[r²SCAN] trigonal ordered MoS1.5Se0.5 (P3m1), chlorine dopant on a sulfur site (site 1 of 3), 1/12 substitution: computed widest band gap in the vicinity of the Fermi level = 0.459 eV, computed occupied-unoccupied gap = 0.000 eV; vs lab value: MoS1.5Se0.5 (alloy, P63/mmc): optical gap = 1.79 eV (1 layer, photoluminescence)
[PBEsol] trigonal InGaAl4N6 (P3m1), carbon dopant on a nitrogen site (site 4 of 6), 1/18 substitution: lattice constant a = 3.190 Å, cell length c = 15.66 Å, mean distance between the dopant and its 4 nearest neighbours = 1.965 Å, lattice volume change on a per-atom basis = 0.921 %
[PBE] GaTaC2 (R3m), (11-20) surface, 5.2 Å film: ionization potential = 3.95 eV
[PET-MAD-S 1.6+D3(BJ) (machine-learned potential)] monoclinic Ge2Hf3SiN8 (Pm): B_0 = 156 GPa
[PET-OMat-S+D3(BJ) (machine-learned potential)] monoclinic ordered AlP0.5As0.25Sb0.25 (Pm): E_f = -0.35 eV atom⁻¹
[PBE] Sc2AlN3 (C2/m): Al–neighbour distance averaged over the 6 closest atoms = 2.135 Å
[r2SCAN+rVV10] tetragonal ordered AlP0.4As0.6 (I-4m2), (100) slab, thickness t = 7.9 Å (remark: doubtful: it includes the strain energy of another functional's geometry): E_surf = 1.04 J/m^2
[LDA] epsilon-Ti2N: DOS near E_F (about ±0.4 eV) = 0.535 states/eV per atom